Calculated properties

[DFT (r2SCAN)] monoclinic yttrium manganese iron oxide Y2MnFeO6 (010) (No. 14): ionization energy = 4.7 eV
[r2SCAN with the gap of HSE06, with independent particles] orthorhombic gallium titanium tantalum oxide GaTiTaO6 (No. 33): film's extinction coefficient k at 532 nm = 0.00, film's refractive index n at 532 nm = 2.25
[r2SCANh] rhombohedral sodium metaniobate (No. 161): formation energy = -2.8 eV per atom; vs lab value: NaNbO3 (orthorhombic, Pbcm): formation enthalpy -1287 kJ/mol (298 K)
[r2SCAN+U] trigonal magnesium nickel tantalum oxide Mg2Ni2Ta2O9 (No. 165): bulk modulus = 179 GPa
[AMSET (on HSE06's bands)] monoclinic bismuth disulfide (No. 12): mobility of electrons in the photodiode = 64.2 cm²/(V s), mobility of holes in the photodiode = 69.0 cm²/(V s)
[rev-vdW-DF2] trigonal PdGeTe4 (No. 164): density = 7.26 g/cm³, energy above competing phases = 38 meV/atom, states at Fermi level = 0.62 per eV per atom
[DFT (r2SCAN)] BaPdGe2 (Cmcm): shear modulus = 30 GPa, Young's modulus = 79 GPa
[hybrid DFT (HSE06)] cubic calcium monotelluride (No. 216): calculated band gap = 3.9 eV; vs lab value: CaTe (Fm-3m): optical gap 4.1 eV
[DFT (r2SCAN)] orthorhombic bismuth titanium oxide Bi2TiO5 (No. 36): density = 7.31 g/cm³, energy above competing phases = 14 meV/atom, cohesive energy = 5.00 eV/atom
[DFT (r2SCAN)] orthorhombic Sc3CO2 (001) (No. 71): work function = 2.7 eV
[G0W0 from r2SCAN] monoclinic strontium gold tantalum oxide Sr2AuTaO6 (No. 11): calculated excess of the least direct gap over the band gap by G0W0, before the exciton = 0.00 eV
[DFT (r2SCAN)] hexagonal intermetallic ErMgTl (21-31) (No. 189): surface energy = 1.1 J/m²
[r2SCAN+rVV10] monoclinic AlPSe2S2 (No. 5): magnetic moment = 0.0 μB per atom
[DFT-PBEsol] hexagonal intermetallic PrMgGa (No. 189): shear modulus = 40 GPa, Young's modulus = 97 GPa
[r2SCAN+U] triclinic potassium cobalt oxide K10Co4O9 (No. 1): shear modulus = 12 GPa, Young's modulus = 33 GPa
[DFT (r2SCAN)] hexagonal calcium rhodium arsenide CaRh6As4 (No. 187): bulk modulus = 186 GPa
[DFT (r2SCAN)] La2ZnO4 (P42/ncm): calculated band gap = 1.9 eV
[DFT (r2SCAN)] Bi6IrO12 (R-3), (21-31) surface (remark: perhaps lowered by a distortion): surface energy = 0.4 J/m²
[G0W0 from r2SCAN, with spin-orbit coupling where it matters, at 300 K] rhombohedral zirconium tin oxide ZrSnO3 (No. 148), start: r²SCAN, carriers: holes: density-of-states mass of the holes by G0W0 = 0.55 mₑ
[DFT (r2SCAN)] rhombohedral CdGaSbTe (No. 160): bulk modulus = 45 GPa
[r2SCAN+rVV10] PrBi2O4Br (P4/mmm), (001) surface (remark: may be polar): surface energy = 1.1 J/m²
[rev-vdW-DF2] rhombohedral tin telluride Sn2Te3 (No. 166): formation energy = -0.2 eV per atom
[r2SCAN+rVV10] Mg3Nb6O11 (P-3m1): formation energy = -2.7 eV per atom
[r2SCAN+U] cubic europium copper oxide EuCu3O4 (No. 223) (remark: without scattering by electrons or spins; metallic, and in good metals electrons carry most of the heat; the lattice part leaves out scattering by electrons, so may be too high): lattice thermal conductivity along a at 300 K by the Boltzmann equation in r2SCAN+U = 5.33 W/(m K), lattice thermal conductivity along b at 300 K by the Boltzmann equation in r2SCAN+U = 5.33 W/(m K), lattice thermal conductivity along c at 300 K by the Boltzmann equation in r2SCAN+U = 5.33 W/(m K), lattice thermal conductivity in its best direction at 300 K by the Boltzmann equation in r2SCAN+U = 5.33 W/(m K), mean lattice thermal conductivity with one isotope of each element at 300 K by the Boltzmann equation in r2SCAN+U = 5.37 W/(m K)
[DFT (r2SCAN)] AgGaSeS (Cc): bulk modulus = 61 GPa
[hybrid DFT (HSE06)] LiCuGa2Te4 (I-4): formation energy = -0.6 eV per atom
[DFT (r2SCAN)] tetragonal BeSiSb2 (No. 122): formation energy = 0.0 eV per atom
[r2SCAN+rVV10] rhombohedral barium lanthanum oxide Ba3LaO4 (01-12) (No. 166): surface energy = 0.8 J/m²
[r2SCAN+rVV10] tetragonal Sc5Sb4S (No. 87): bulk modulus = 77 GPa
[DFT (r2SCAN)] Sc6Fe2Cd (Immm): largest atomic moment = 2.29 μB, magnetisation = 0.08 T, size of the spin polarisation at Fermi level = 19 %, lead of parallel spins over the best other order = 15 meV per magnetic atom
[DFT (r2SCAN)] gallium monoarsenide: bulk modulus = 72 GPa; vs lab value: bulk modulus 75.5 GPa
[Boltzmann transport with scattering in proportion to the density of states (r2SCAN's bands fitted to HSE06's, with spin-orbit coupling)] ilmenite-type CuVO3 (No. 148), temperature: 300, bands: hse06, doping: 19: Seebeck coefficient with 10¹⁹ electrons per cm³ at 300 K, with scattering in proportion to the density of states = -480 μV/K, Seebeck coefficient with 10¹⁹ holes per cm³ at 300 K, with scattering in proportion to the density of states = 559 μV/K